With optB88-vdW, we obtain for matlockite-type BaFCl (P4/nmm) a mean electron effective mass of 0.57 electron masses. Calculations on ScFe6Ga6 (Immm) with PBE yield a largest spin moment on one atom of 1.940 μB. With PBE, we obtain for LiBaBi (P-6m2) (remark: without LO-TO splitting) a highest zone-center phonon frequency of 348 cm⁻¹. Calculations on Na4Br3Cl (Pm-3m) (pressure: 1 GPa) with LDA yield a mean electron effective mass of 0.31 electron masses. Calculations on HfTiS4 (P-3m1) (uniaxial [0001] strain of +2.4%, laterally clamped) with PBE+D3(BJ) yield a calculated band gap of 0.26 eV. Calculations on TiCr2Ge6 (C222) with r²SCAN (remark: doubtful) yield a volume of 15.2 Å³ per atom. With LDA, we obtain for HfZrCN (P3m1) (lattice fixed to that of HfMoCN) a calculated band gap of 0.00 eV. Calculations on Zn3S2Se (Cc) (-0.8% uniaxial strain along [100]) with PET-OMat-S (machine-learned potential) yield a volume of 21.2 Å³ per atom. With rev-vdW-DF2, we obtain for KAsO2 (R-3m) a calculated band gap of 0.59 eV. Calculations on NiAs-type BaO with LDA (remark: doubtful) yield a hole mass (harmonic mean over directions) of 1.096 m_e. With PBEsol, we obtain for TaNb2N3 (P21/m) (uniaxial [001] strain of +2%, laterally clamped) a density of states within about 0.4 eV of the Fermi level of 0.416 states/eV per atom, an energy relative to the unstrained cell of 5.565 meV/atom and a uniaxial stress, positive in tension of 8.624 GPa. Calculations on Ca3Cu2O4Cl2 (I4/mmm) (+0.5% isotropic strain within the (001) plane) with PBE yield a calculated band gap of 0.00 eV. Experimentally, unstrained Ca3Cu2O4Cl2 (I4/mmm) has a band gap of 1.4 eV (single crystal, 77 K, scanning tunnelling spectroscopy).